DFT results

At the SevenNet-0 (machine-learned potential) level, In2GaAlO6 (R3) shows a cell volume per atom of 11.2 Å^3/atom.

At the PET-OMat-S (machine-learned potential) level, Fe2PtPd2Ni3 (Pmm2) shows a cell volume per atom of 12.9 Å^3/atom.

At the GFN1-xTB (tight binding) level, W4S3Se4Te (P3m1) (under 1.5 GPa) shows a cell volume per atom of 17.7 Å^3/atom.

At the GFN1-xTB (tight binding) level, CoNi3Si8 (P4/mmm) (biaxial ε_∥ = +1%, (001) plane) shows a cell volume per atom of 14.6 Å^3/atom.

According to PET-OMat-S+D3(BJ) (machine-learned potential), ordered Sc0.75In0.25N (P-43m) (biaxial ε_∥ = -0.5%, (111) plane) has a cell volume per atom of 14.6 Å^3/atom.

At the PET-MAD-S 1.6 (machine-learned potential) level, zincblende Si0.5Ge0.5 (F-43m) shows a cell volume per atom of 21.4 Å^3/atom.

According to CHGNet 0.3.0 (machine-learned potential), Cs4Ge3S3 (Fmm2) (under 0.5 GPa) has a cell volume per atom of 35.0 Å^3/atom.

At the DFT-PBE level, NbTa3Si4 (Pmmm) shows a cell volume per atom of 15.8 Å^3/atom.

At the PET-OMat-S+D3(BJ) (machine-learned potential) level, wurtzite ZnS (wurtzite starting geometry) shows a cell volume per atom of 19.5 Å^3/atom. Experimentally, it has a volume of 19.81 Å³/atom (diffraction).

According to PBE+D3(BJ), In6SbAs2P3 (P31m) has a cell volume per atom of 27.8 Å^3/atom.

At the MACE-MPA-0 (machine-learned potential) level, ZnSc2O4 spinel shows a cell volume per atom of 12.2 Å^3/atom.

At the MACE-MPA-0 (machine-learned potential) level, CoVO4 (Cmmm) shows a cell volume per atom of 10.3 Å^3/atom.

According to DFT-PBE, B1 YN (uniaxial strain ∥ [110]: -1.5%) has a cell volume per atom of 14.5 Å^3/atom. Experiment gives unstrained YN (Fm-3m) a volume of 14.65 Å³/atom (diffraction).

At the DFT-PBEsol level, Sc4IrPtGa2 (R-3m) shows a cell volume per atom of 17.4 Å^3/atom.

At the DFT-r2SCAN level, Ge3As4 (P31c) shows a cell volume per atom of 25.1 Å^3/atom.

At the MACE-MPA-0 (machine-learned potential) level, ordered PdGe0.5Si0.5 (Pmc21) (uniaxial strain ∥ [001]: +2%) shows a cell volume per atom of 15.6 Å^3/atom.

At the rev-vdW-DF2 level, PbGe2SnTe5 (P3m1) (biaxial ε_∥ = +1%, (0001) plane) shows a cell volume per atom of 30.5 Å^3/atom.

At the DFT-r2SCAN level, Mo5B2Si (I4/mcm) (under 2.5 GPa) shows a cell volume per atom of 12.5 Å^3/atom. Experiment gives Mo5B2Si (I4/mcm) at ambient pressure a volume of 12.46 Å³/atom (diffraction).

According to DFT-PBEsol, BaSrHfPbO6 (P42/mmc) has a cell volume per atom of 14.7 Å^3/atom.

According to DFT-PBE, ordered ZnS0.75Se0.25 (P3m1) has a cell volume per atom of 21.0 Å^3/atom.

At the DFT-PBEsol level, TiNbC2 (R-3m) shows a cell volume per atom of 10.5 Å^3/atom.

At the DFT-PBEsol level, InAl3N3As (P3m1) (biaxial ε_∥ = +1%, (0001) plane) shows a cell volume per atom of 14.4 Å^3/atom.

According to DFT-PBEsol, Ga5AlP3As3 (Pmm2) (uniaxial strain ∥ [001]: -2%) has a cell volume per atom of 21.2 Å^3/atom.

At the DFT-PBE level, Ga3ScO6 (R32) shows a cell volume per atom of 10.5 Å^3/atom.

At the DFT-r2SCAN level, Nb3CrN4 (Imm2) shows a cell volume per atom of 10.2 Å^3/atom.

According to MACE-MPA-0 (machine-learned potential), BaPbSn2S4 (C2/m) (biaxial ε_∥ = +0.5%, (010) plane) has a cell volume per atom of 28.3 Å^3/atom.

At the EAM (force field) level, Ag (R-3m) (+1.5% uniaxial strain along [1-100]) shows a cell volume per atom of 17.2 Å^3/atom. In the lab, unstrained Ag (Fm-3m) shows a volume of 17.06 Å³/atom (diffraction).

According to DFT-r2SCAN, Nb4AlC3 MAX phase (biaxial ε_∥ = -0.75%, (11-20) plane) has a cell volume per atom of 12.8 Å^3/atom.

According to LAK, MnAu (Pm-3m) (remark: not the ground state) has a cell volume per atom of 17.6 Å^3/atom.

At the PBE+D3(BJ) level, In3GaTe2Se2 (P3m1) (biaxial ε_∥ = +0.8%, (0001) plane) shows a cell volume per atom of 31.0 Å^3/atom.

According to DFT-PBE, SrZrO3 (Imma) has a cell volume per atom of 14.1 Å^3/atom. Measurements on SrZrO3 (Pnma) find a volume of 13.79 Å³/atom (diffraction).

At the DFT-PBEsol level, FeAsS (P21/c) (-2% biaxial strain in the (100) plane) shows a cell volume per atom of 13.5 Å^3/atom. When unstrained FeAsS (P21/c) is measured, the volume is 14.62 Å³/atom (diffraction).